{"formula": "AlGaIn2P4", "sg": "R3m, #160", "case": "uniaxial strain ε = -2.4% along [11-20]", "xc": "GFN1-xTB (tight binding)", "energy relative to the unstrained cell [meV/atom]": 3.781, "uniaxial stress, positive in tension [GPa]": -2.142}
{"formula": "HfZrTi2O8", "sg": "Cmm2", "case": "+0.5% uniaxial strain along [100]", "xc": "r2SCAN", "lattice constant a [Å]": 6.707, "lattice constant b [Å]": 6.690, "lattice constant c [Å]": 6.193, "density [g/cm³]": 5.897, "mean distance to the nearest neighbour [Å]": 1.976, "shortest distance from Zr to its first shell of neighbours [Å]": 2.080}
{"formula": "SnHfCa2O6", "sg": "Fm-3m, #225", "xc": "PBE", "calculated band gap [eV]": 3.55}
{"formula": "GaAlB2N4", "sg": "Amm2, #38", "case": "uniaxial strain ε = -2% along [001]", "xc": "PBEsol", "volume [Å³/atom]": 8.1}
{"formula": "GaN", "case": "under +3% shear between [1-100] and [0001]", "xc": "Stillinger-Weber (force field)", "lowest optical phonon at the zone centre (negative if imaginary) [cm⁻¹]": 171.4}
{"formula": "hexagonal close-packed Tl", "xc": "PET-OMat-S (machine-learned potential)", "lowest optical phonon at the zone centre (negative if imaginary) [cm⁻¹]": 25.60}
{"formula": "CdZnSe2", "sg": "P3m1", "xc": "WC", "calculated band gap [eV]": 0.62, "expt.": "CdZnSe2 (alloy, F-43m): band gap = 2.1 eV (experimental value quoted from Adachi's 2009 compilation)"}
{"formula": "CaMgZn4As4", "sg": "P2/m", "case": "+0.75% shear strain between [100] and [010]", "xc": "PET-MAD-S 1.6+D3(BJ) (machine-learned potential)", "lowest optical phonon at the zone centre (negative if imaginary) [cm⁻¹]": 64.19}
{"formula": "MgNaAs", "sg": "P4/nmm, #129", "case": "-2.4% biaxial strain parallel to (001)", "xc": "PBE", "lattice constant a [Å]": 4.313, "lattice constant c [Å]": 7.276, "density [g/cm³]": 2.999, "mean distance to the nearest neighbour [Å]": 2.796, "shortest distance from Mg to its first shell of neighbours [Å]": 2.687, "longest distance from Mg to its first shell of neighbours [Å]": 2.687, "expt.": "unstrained MgNaAs (P4/nmm): a = 4.422, c = 7.138 Å (diffraction)"}
{"formula": "ZrSn3S8", "sg": "C2/m", "case": "+1% uniaxial strain along [010]", "xc": "MACE-MPA-0+D3(BJ) (machine-learned potential)", "energy relative to the unstrained cell [meV/atom]": 0.897, "uniaxial stress, positive in tension [GPa]": 1.265}
{"formula": "BiSnCuAu", "sg": "P3m1, #156", "xc": "r²SCAN+rVV10", "remark": "doubtful: it includes the strain energy of another functional's geometry", "formation energy [eV/atom]": -0.01}
{"formula": "LiInS", "sg": "Pma2, #28", "xc": "rVV10", "volume [Å³/atom]": 22.1}
{"formula": "AlInPSb", "sg": "R3m, #160", "xc": "SCAN", "remark": "doubtful: it includes the strain energy of another functional's geometry", "formation energy [eV/atom]": -0.24}
{"formula": "InS", "sg": "Pnnm", "case": "+2.4% biaxial strain in the (100) plane", "xc": "MACE-MPA-0 (machine-learned potential)", "remark": "doubtful: it relaxed to a cell whose proportions differ from the given one's by over 8%; without LO-TO splitting", "highest zone-center phonon [cm-1]": 294, "expt.": "unstrained InS (Pnnm): highest zone-centre phonon = 317.6 cm⁻¹ (single crystal, 300 K, Raman scattering)"}
{"formula": "Mo2SSe3", "sg": "P-6m2, #187", "case": "+1.5% biaxial strain parallel to (0001)", "xc": "PET-MAD-S 1.6+D3(BJ) (machine-learned potential)", "volume [Å³/atom]": 20.4}
{"formula": "TiN", "case": "+3.6% biaxial strain parallel to (001)", "xc": "LDA", "remark": "without LO-TO splitting", "highest zone-center phonon [cm-1]": 587}
{"formula": "GaInZn3O6", "sg": "R3m, #160", "xc": "r2SCAN", "calculated smallest direct gap [eV]": 1.557}
{"formula": "wurtzite SiGe", "sg": "P63mc", "case": "+0.8% biaxial strain in the (10-10) plane", "xc": "PBEsol", "volume [Å³/atom]": 21.7}
{"formula": "NiPtFe6", "sg": "P4/mmm, #123", "case": "uniaxial strain ε = -1% along [100]", "xc": "PBEsol", "calculated band gap [eV]": 0.00}
{"formula": "HgFe12Mg16", "sg": "Cm, #8", "xc": "PBE", "lattice constant a [Å]": 9.853, "lattice constant b [Å]": 13.88, "lattice constant c [Å]": 8.522, "β of the conventional cell [°]": 124.8}
{"formula": "AlScAs2", "sg": "P4/mmm, #123", "xc": "SevenNet-l3i5 (machine-learned potential)", "volume [Å³/atom]": 19.9}
{"formula": "MoWSe2Te2", "sg": "P3m1, #156", "case": "+2.25% biaxial strain in (0001), no Poisson relaxation", "xc": "rVV10", "lowest optical phonon at the zone centre (negative if imaginary) [cm⁻¹]": 12.67}
{"formula": "In8Te2Se5S", "sg": "Pm", "xc": "HSE06", "calculated smallest direct gap [eV]": 0.988}
{"formula": "PbCdSi2O7", "sg": "C2, #5", "xc": "MACE-MPA-0 (machine-learned potential)", "volume [Å³/atom]": 13.1}
{"formula": "Ba2CoMoO6", "sg": "Fm-3m", "xc": "LDA", "magnetic moment [μB/atom]": 0.30}
{"formula": "Ru2PbSrO6", "sg": "Amm2, #38", "xc": "PBEsol", "density of states within about 0.2 eV of the Fermi level [states/eV per atom]": 0.552}
{"formula": "HfPbSe2Te2", "case": "sheet", "xc": "PBE", "remark": "doubtful", "work function [eV]": 4.87}
{"formula": "HfGeTi2O8", "sg": "P422, #89", "case": "P = 20 GPa", "xc": "HSE06", "calculated band gap [eV]": 2.02}
{"formula": "WNb3C2", "sg": "Cm, #8", "case": "uniaxial strain ε = -0.5% along [001]", "xc": "PBEsol", "volume [Å³/atom]": 13.3}
{"formula": "PdCo", "sg": "R-3m, #166", "xc": "PBEsol", "magnetic moment [μB/atom]": 1.09, "expt.": "PdCo (alloy, Fm-3m): saturation moment per atom = 1.165 μB (magnetic induction)"}
{"formula": "InPdAu2", "sg": "Pmmm, #47", "xc": "PBEsol", "calculated band gap [eV]": 0.00}
{"formula": "TiZrBa2O6", "sg": "P4/mmm, #123", "case": "+2% biaxial strain parallel to (100)", "xc": "PBE", "lattice constant c [Å]": 4.243, "density [g/cm³]": 5.822, "mean distance to the nearest neighbour [Å]": 2.216, "shortest distance from Ti to its first shell of neighbours [Å]": 2.007, "longest distance from Ti to its first shell of neighbours [Å]": 2.121, "strain normal to the (100) plane [%]": -1.174}